- hexagonal ordered InGa0.5Al0.5Se3 (space group P-6m2, No. 187): PBEsol volume per atom 24.3 Å³ per atom
- orthorhombic Fe-Co-Ni compound FeCoNi (space group Amm2, No. 38), +1.5% (001) biaxial strain: PBEsol distance from Ni to its farthest first-shell neighbor 2.503 angstrom, strain perpendicular to the (001) plane -1.259 %
- monoclinic ordered LiTa0.5Nb0.5O3 (space group C2/m, No. 12): r2SCAN+rVV10 (remark: doubtful) harmonic mean of the directional hole effective masses 1.467 m₀
- 4H-ZnS (space group P63mc), -1.6% biaxial strain in the (0001) plane: PET-MAD-S 1.6 (machine-learned potential) volume per atom 19.2 Å³ per atom [experiment: unstrained ZnS (4-layer polytype, P63mc): volume = 19.81 Å³/atom (diffraction)]
- pyrite-type MgTe2 (space group Pa-3), -0.75% biaxial strain in the (111) plane: PBE cell parameter a 7.082 angstrom, density 5.227 g/cm3, average nearest-neighbor distance ⟨dNN⟩ 2.844 angstrom, minimum first-shell coordination distance d_min of Te 2.787 angstrom, distance from Te to its farthest first-shell neighbor 2.967 angstrom, strain perpendicular to the (111) plane 0.491 % [experiment: unstrained MgTe2 (Pa-3): a = 7.025 Å (diffraction)]
- trigonal ordered In0.25Al0.75N (space group P3m1, No. 156), at p = 8 GPa: r2SCAN+D3(BJ)-ATM static relative permittivity 8.7
- C15 TaCr2: PBEsol volume per atom 13.5 Å³ per atom [experiment: TaCr2 (P63/mmc): volume = 14.11 Å³/atom (diffraction)]
- orthorhombic B3 N4 Sc1 (space group Imm2, No. 44): rev-vdW-DF2 electronic DOS in a window of about ±0.2 eV centered on the Fermi energy 0.182 states/eV per atom
- tetragonal Mo5Ge3 (molybdenum germanide) (space group I4/mcm, No. 140): PBE electronic DOS in a window of about ±0.4 eV centered on the Fermi energy 0.682 states/eV per atom
- C54 TiSi2, (001) biaxial strain, ε∥ = +3.6%, ε⊥ = 0: PBEsol electronic DOS in a window of about ±0.2 eV centered on the Fermi energy 0.367 states/eV per atom, strain energy 36.13 meV per atom, average in-plane stress (tensile positive) 10.82 GPa
- rock-salt SnSe (space group Fm-3m): PBEsol density 6.259 g/cm3, average nearest-neighbor distance ⟨dNN⟩ 2.971 angstrom, cell parameter a 5.942 angstrom, mean Sn-site bond distance (CN = 6) 2.971 angstrom [experiment: a = 6.02 Å (cF8); SnSe (orthorhombic distorted rock salt, Pnma): density = 6.18 g/cm³ (300 K)]
- tetragonal Pb2ZrSnO6 (lead zirconium tin oxide) (space group P4mm, No. 99), -2.25% (100) biaxial strain: PBEsol harmonic mean of the directional hole effective masses 0.844 m₀, strain energy 14.33 meV per atom, average in-plane stress (tensile positive) -7.339 GPa
- Ba3ZrSn2O9 (space group Pmm2), on the lattice of Ba3ZrTi2O9: vdW-DF2 theoretical Eg (direct) 2.207 eV
- Ga2Al2P3As (space group Amm2), +2.4% uniaxial strain along [010], other dimensions held: PBE strain energy 5.291 meV per atom, axial stress under uniaxial loading (tensile positive) 3.321 GPa
- trigonal ordered W0.5Mo0.5TaS4 (space group P3m1, No. 156): r2SCAN electronic DOS in a window of about ±0.4 eV centered on the Fermi energy 0.305 states/eV per atom
- CsCl-type MgAu: PET-OMat-S (machine-learned potential) bulk modulus B 81 GPa